1. tetragonal YCu$_2$Ga$_2$ in P4/nmm, #129: DFT-PBEsol computed bandgap energy 0.0 eV
2. tetragonal NaBaAgSnS$_4$ in I$\bar{4}$, #82: DFT-HSE06 computed lowest direct band-gap energy E$_{dir}$ 2.789 eV, harmonic mean of the directional hole effective masses 0.990 m_0
3. rhombohedral Sr$_2$CuO$_2$I in R$\bar{3}$m, #166: evGW@r2SCAN computed bandgap energy 4.9 eV
4. tetragonal Ga$_2$Al$_3$N$_4$P in I$\bar{4}$m2, #119: PET-OMAD-S (machine-learned potential) shear modulus (VRH average) 78.07 GPa, E$_{VRH}$ 201.4 GPa, elastic tensor component C$_{11}$ 258.5 GPa, elastic tensor component C$_{12}$ 96.11 GPa, elastic tensor component C$_{13}$ 131.3 GPa, elastic tensor component C$_{33}$ 205.7 GPa
5. L12 UIn$_3$: DFT-HSE06 (remark: not the ground state) atomic volume 25 Å^3/atom; vs experimental value: volume 24.35 Å³/atom (diffraction)
6. tetragonal Al$_3$Cu$_4$ in I4/mmm, #139, +0.5% strain applied along the [001] axis: optPBE-vdW density of states N(E) averaged over approximately E$_F$ ± 0.2 eV 0.199 states/eV per atom
7. monoclinic Li$_2$CdSiSe$_3$Te in Cm, #8: MS2 harmonic mean of the directional hole effective masses 1.041 m_0
8. cubic perovskite BaBiO$_3$, under 6 GPa: DFT-HSE06 computed bandgap energy 0.0 eV
9. hexagonal Re$_2$GaC in P6$_3$/mmc, #194: MS0 density of states N(E) averaged over approximately E$_F$ ± 0.2 eV 0.760 states/eV per atom
10. monoclinic Ru$_4$NiAl$_5$ in C2/m, #12, +1.5% strain applied along the [010] axis: PET-MAD-S 1.6 (machine-learned potential) atomic volume 13 Å^3/atom
11. Li2SnF6 in P-31m: SevenNet-0 (machine-learned potential) shear modulus (VRH average) 33.52 GPa, E$_{VRH}$ 83.95 GPa, elastic tensor component C$_{11}$ 94.66 GPa, elastic tensor component C$_{12}$ 31.50 GPa, elastic tensor component C$_{13}$ 39.36 GPa, elastic tensor component C$_{33}$ 98.88 GPa
12. rhombohedral CrHfF$_6$ in R$\bar{3}$, #148: TM net spin moment 0.5 μB/atom